Formula & Space group & System & experiment & Theory & Remark & Result \\
\hline
CrGaV$_2$O$_8$ & C2/m & - & - & PBEsol & - & largest single-site spin moment (m$_{max}$) 2.353 μ_B \\
NiCuC$_4$N$_4$ & Cmcm & - & - & r²SCAN+rVV10 & - & largest single-site spin moment (m$_{max}$) 0.708 μ_B \\
Mn$_2$CoAl & F$\bar{4}$3m & +1.5% biaxial strain parallel to (110) & - & HSE06 & doubtful: the run may have ended in a false, metastable or unconverged electronic or spin state & largest single-site spin moment (m$_{max}$) 3.781 μ_B \\
CuNb$_2$O$_6$ (copper niobate) & P$\bar{1}$ & - & - & HSE06 & not the ground state & largest single-site spin moment (m$_{max}$) 0.774 μ_B \\
CrSiTe$_3$ (chromium silicon telluride) & R$\bar{3}$ & under uniaxial strain of +1.6% in the [1$\bar{1}$00] direction & unstrained CrSiTe3 (layered rhombohedral, R-3): ordered moment 2.86 μB (single crystal, for Cr, 2 K, dc magnetization) & MS1 & - & largest single-site spin moment (m$_{max}$) 3.141 μ_B \\
MgVI4 & R-3m & - & - & LDA & - & largest single-site spin moment (m$_{max}$) 2.623 μ_B \\
Sr$_2$LaFe$_2$RuO$_9$ & P$\bar{3}$m1 & - & - & HSE06 & - & largest single-site spin moment (m$_{max}$) 4.132 μ_B \\
CdMnCr$_4$Se$_8$ & F$\bar{4}$3m & at the lattice parameters of MgMnCr$_4$Se$_8$ & - & mBEEF & - & largest single-site spin moment (m$_{max}$) 4.386 μ_B \\
defect chalcopyrite manganese gallium selenide & - & - & ordered moment 4.8 μB (for Mn, neutron powder diffraction at 4.2 and 3 K) & vdW-DF2 & - & largest single-site spin moment (m$_{max}$) 4.199 μ_B \\
Sr$_2$Fe$_2$OS$_2$Br$_2$ & I4/mmm & - & - & HSE12 & - & largest single-site spin moment (m$_{max}$) 3.632 μ_B \\
Ba$_2$Mn$_3$As$_2$O$_2$ & I$\bar{4}$m2 & - & - & HISS & - & largest single-site spin moment (m$_{max}$) 4.501 μ_B \\
LiLa$_2$FeO$_6$ & R$\bar{3}$ & - & - & PBEsol+U & not the ground state & largest single-site spin moment (m$_{max}$) 2.819 μ_B \\
Mn$_2$SnO$_4$ (manganese orthostannate) & Cmmm & - & - & AM05 & - & largest single-site spin moment (m$_{max}$) 4.371 μ_B \\
anhydrous copper nitroprusside (FeCuC$_5$N$_6$O) & - & -1.2% biaxial strain parallel to (001) & - & r2SCAN & - & largest single-site spin moment (m$_{max}$) 0.723 μ_B; strain energy 3.259 meV per atom; average in-plane normal stress (+ tensile, − compressive) -2.291 GPa \\
ZnFeP2O7 & P1 & - & - & r²SCANh & - & largest single-site spin moment (m$_{max}$) 3.696 μ_B \\
MgVO$_2$ & C2/m & - & - & HSE06 & - & largest single-site spin moment (m$_{max}$) 2.348 μ_B \\
SrVP2O8 & C2/m & - & - & HSE12s & - & largest single-site spin moment (m$_{max}$) 0.850 μ_B \\
Hf$_2$ZrVN$_4$ & P4mm & - & - & PBEsol & not the ground state; doubtful & largest single-site spin moment (m$_{max}$) 0.915 μ_B \\
AgCuF$_6$ & R$\bar{3}$ & +1.2% biaxial strain parallel to (11$\bar{2}$0) & - & AM05 & doubtful: a missing or small moment may come from starting with too little spin, or none & largest single-site spin moment (m$_{max}$) 0.000 μ_B \\
wolframite-type nickel molybdate & P2/c & +1% biaxial strain parallel to (010) & unstrained NiMoO4 (C2/m): ordered moment 1.62 μB (for Ni, 1.5 K, neutron powder diffraction) & PBEsol & not the ground state & largest single-site spin moment (m$_{max}$) 1.482 μ_B; strain energy 1.777 meV per atom; average in-plane normal stress (+ tensile, − compressive) 2.773 GPa \\
NaLiNi$_2$O$_4$ & P$\bar{1}$ & - & - & HSE06 & - & largest single-site spin moment (m$_{max}$) 0.906 μ_B; ΔE$_{mix}$ vs. P21/c NaNiO$_2$ and P21/c LiNiO$_2$ 19.14 meV per atom \\
Ruddlesden-Popper Sr$_3$Fe$_2$O$_6$ & - & under +3% shear between [001] and [110] & - & HSE06 & not the ground state & largest single-site spin moment (m$_{max}$) 3.983 μ_B; strain energy 2.170 meV per atom; τ 1.667 GPa \\
MnHgCl$_2$ & C2/m & +1.6% biaxial strain parallel to (010) & - & SOGGA11-X & - & largest single-site spin moment (m$_{max}$) 4.577 μ_B \\
Mn$_2$F$_3$I & Cm & - & - & DD-RSH-CAM & not the ground state & largest single-site spin moment (m$_{max}$) 4.688 μ_B \\